First-principles data

Sc3InGaN5 (space group R3m) / LDA / computed lowest direct bandgap 1.627 eV
LaTaO4 (space group Cmc2_1) / r²SCAN / volume 13.7 Å3/atom [observed: volume = 13.72 Å³/atom (diffraction)]